Relaxed structures from a DFT study of Rh on Zr's site in ZrO2 (P21/c)

They can include metastable forms and reference structures, such as a clean host or a free molecule. Learned potentials proposed many of the starting structures, and made any amorphous part.

A periodic cell (O48RhZr23, charge -5), relaxed in DD-RSH-CAM with forces of up to 0.17 eV/Å left:
72
Lattice="6.0144 -5.2253 -5.2696 6.0144 5.2253 -5.2696 3.4302 0 10.5104" pbc="T T T"
O 8.474 0.835 -7.102
Zr 10.319 -0.207 -6.815
Zr 7.369 -2.872 -6.426
Zr 7.343 2.418 -6.369
O 9.056 -1.679 -6.096
O 10.918 1.223 -5.322
O 6.137 3.815 -5.316
O 6.272 -1.281 -5.152
O 11.396 -1.308 -5.106
O 8.187 -3.501 -4.723
O 8.101 1.716 -4.499
Zr 4.765 -2.495 -4.154
Zr 9.743 -2.431 -4.176
Zr 9.86 2.828 -4.167
Zr 6.923 0.206 -3.765
Zr 12.111 0.233 -3.801
O 8.669 -0.839 -3.456
Rh 7.629 -4.116 -2.972
O 5.378 1.298 -2.824
O 10.512 1.342 -2.748
O 5.025 -3.754 -2.603
O 5.828 -1.292 -2.543
O 10.95 -1.322 -2.48
O 5.637 3.722 -2.437
O 2.58 0.892 -1.95
O 12.811 0.846 -1.851
O 7.674 0.861 -1.856
Zr 4.262 -0.253 -1.586
Zr 9.411 -0.221 -1.548
Zr 14.582 -0.218 -1.544
Zr 6.508 -2.87 -1.106
Zr 6.483 2.392 -1.126
O 7.344 -4.706 -1.039
O 8.286 3.345 -0.854
O 3.069 -1.748 -0.849
O 8.22 -1.686 -0.755
O 4.951 1.244 -0.193
O 10.097 1.256 -0.148
O 10.541 -1.258 0.119
O 5.36 -1.244 0.09
O 12.41 1.715 0.749
O 7.262 1.723 0.787
O 7.163 -3.296 1.019
Zr 8.988 2.841 1.044
Zr 8.967 -2.384 1.087
Zr 6.087 0.206 1.503
Zr 11.236 0.238 1.512
O 2.755 -1.032 1.847
O 12.904 -0.887 1.775
O 7.847 -0.811 1.81
O 7.809 4.352 1.779
O 9.7 -3.912 2.401
O 4.667 1.361 2.439
O 9.652 1.373 2.463
O 5.08 -1.351 2.738
O 10.084 -1.356 2.715
O 10.131 3.899 2.694
O 6.887 0.907 3.417
Zr 3.215 -0.171 3.602
Zr 8.549 -0.238 3.725
Zr 5.65 -2.824 4.12
Zr 5.644 2.388 4.122
O 7.348 -1.705 4.423
O 7.269 3.56 4.439
O 9.101 -3.829 4.913
O 9.227 1.219 5.097
O 4.092 1.297 5.078
O 4.558 -1.305 5.395
O 6.431 1.706 5.991
Zr 8.153 2.885 6.327
Zr 5.243 0.198 6.702
O 6.938 -0.931 7.035
